First-principles data

Co3Ni (space group P2/m) | r2SCAN (remark: doubtful: it includes the strain energy of another functional's geometry) | formation energy: -0.01 eV/atom
TiTa5C6 (space group P-3m1) | r2SCAN | formation energy: -0.79 eV/atom
GeSiO4 (space group Cmmm, orthorhombic), uniaxial strain ∥ [100]: -1.6% | rigid-ion Morse (force field) | energy relative to the unstrained cell: 2.566 meV/atom | uniaxial stress, positive in tension: -5.896 GPa
layered LiRhO2 (space group R-3m) | PBEsol | shear modulus (Hill average): 50.53 GPa | Young's modulus (Hill average): 134.2 GPa | elastic constant C11: 259.1 GPa | elastic constant C12: 121.4 GPa | elastic constant C13: 75.09 GPa
cubic perovskite CaTiO3 | GLLB-SC | theoretical smallest direct gap: 4.436 eV [experiment: CaTiO3 (orthorhombic perovskite, Pnma): smallest direct gap = 3.5 eV (Gamma-Gamma, approximate)]
HgSnN2 (space group P-6m2) | LAK (remark: doubtful: it includes the strain energy of another functional's geometry) | formation energy: 1.26 eV/atom
ZrMo2O8 (space group P-3m1), +1.5% biaxial strain in the (0001) plane, other dimensions held | HSE06@PBE | theoretical smallest direct gap: 4.955 eV
Mg5Se4Te (space group I-4m2) | HSE06 | theoretical smallest direct gap: 2.890 eV
Bi3Sb (space group Pm, monoclinic), uniaxial strain ∥ [001]: +1.5% | HSEsol | theoretical band gap: 0.00 eV
PbGe7 (space group P3m1, trigonal) | SevenNet-0 (machine-learned potential) | shear modulus (Hill average): 9.35 GPa | Young's modulus (Hill average): 25.96 GPa | elastic constant C11: 47.80 GPa | elastic constant C12: 30.11 GPa | elastic constant C13: 34.20 GPa | elastic constant C33: 61.93 GPa
Nb2CN (space group P4/nmm, tetragonal) | PET-OMAD-S (machine-learned potential) | volume: 10.8 Å³/atom
MnHg2S3 (space group I-4m2), +1.5% biaxial strain in the (100) plane | PET-OMat-S+D3(BJ) (machine-learned potential) | volume: 24.5 Å³/atom
CrOCl, nanosheet | RPBE+U | largest spin moment on one atom: 3.019 μB
Ba2TiSnO6 (space group P4/mmm, tetragonal), at 5 GPa | LDA | volume: 12.7 Å³/atom
Ca4AsI5 (space group I4/mmm, tetragonal) | PBE0@PBE | theoretical band gap: 3.58 eV
VFeP2S6 (space group C2, monoclinic), (001) in-plane biaxial strain of +2% | LDA | magnetic moment: 0.10 μB/atom
NbW2Ge3Si3 (space group I4mm) | PBEsol | density of states within about 0.2 eV of the Fermi level: 0.250 states/eV per atom
VHfCN (space group P4/mmm, tetragonal), (001) in-plane biaxial strain of +1% | PBE | volume: 10.9 Å³/atom
cubic perovskite CaSnO3 (space group Pm-3m, cubic) | PBE (remark: doubtful) | hole mass (harmonic mean over directions): 1.023 m_e
AlN | PBEsol | elastic constant C33: 355.6 GPa | elastic constant C44: 111.7 GPa | Poisson's ratio (Hill average): 0.253 | Vickers hardness (empirical estimate): 18.09 GPa | longitudinal speed of sound in a polycrystal: 10.55 km/s | transverse speed of sound in a polycrystal: 6.068 km/s [experiment: C33 = 395 GPa (hexagonal, single crystal, 298 K), C44 = 125 GPa (wurtzite, 298 K), Poisson's ratio = 0.25 (ceramic, 298 K), Vickers hardness = 1200 kgf/mm² (hexagonal), longitudinal speed of sound = 11354 m/s (wurtzite), transverse speed of sound = 6.333 km/s (wurtzite)]
Ge9Si (space group I-4m2, tetragonal), under +3.38% shear between [001] and [110] | LDA | energy relative to the unstrained cell: 5.062 meV/atom | shear stress: 2.143 GPa
LiAgTa2O6 (space group R3, rhombohedral) | HSE06@PBE | theoretical smallest direct gap: 4.184 eV
KMgSb (space group P4/nmm), -3% biaxial strain in the (001) plane | PW91 (remark: doubtful) | hole mass (harmonic mean over directions): 0.486 m_e
CoPtNi6Si8 (space group Pm, monoclinic), at 2.5 GPa | optB86b-vdW | density of states within about 0.4 eV of the Fermi level: 0.273 states/eV per atom
MoMn3Zn4 (space group P4/mmm, tetragonal) | PET-OMat-S (machine-learned potential) | lowest optical phonon at the zone centre (negative if imaginary): -48.16 cm⁻¹
SrCuSb (space group P6_3/mmc, hexagonal), uniaxial strain ∥ [0001]: -1% | r2SCAN | lattice constant a: 4.522 Å | lattice constant c: 8.808 Å | density: 5.812 g/cm³ | mean distance to the nearest neighbour: 2.879 Å | shortest distance from Sb to its first shell of neighbours: 2.611 Å | longest distance from Sb to its first shell of neighbours: 2.611 Å [experiment: unstrained SrCuSb (P63/mmc): a = 4.527, c = 8.749 Å (295 K, powder XRD)]
HgInGaTe4 (space group I-4, tetragonal), (001) in-plane biaxial strain of +1.5% | PET-OMAD-S (machine-learned potential) | volume: 33.7 Å³/atom
Sn3PbGe4Si4 (space group Cm) | rev-vdW-DF2 | density of states within about 0.4 eV of the Fermi level: 0.065 states/eV per atom
GeAs2S2Te2 (space group Imm2, orthorhombic) | PBEsol | volume: 23.8 Å³/atom
Ni4SiGeO8 (space group F-43m, cubic), (001) in-plane biaxial strain of -4.5% | CHGNet 0.3.0 (machine-learned potential) | volume: 9.6 Å³/atom
HfTaN2 (space group P-6m2, hexagonal), uniaxially strained by +1.5% along [0001], zero transverse strain | PET-OMAD-S (machine-learned potential) (remark: without LO-TO splitting) | highest zone-center phonon: 626 cm-1
GaBi (space group R-3m, rhombohedral) | PBE (remark: doubtful: it includes the strain energy of another functional's geometry) | energy relative to the CsCl type structure: 31.12 meV/atom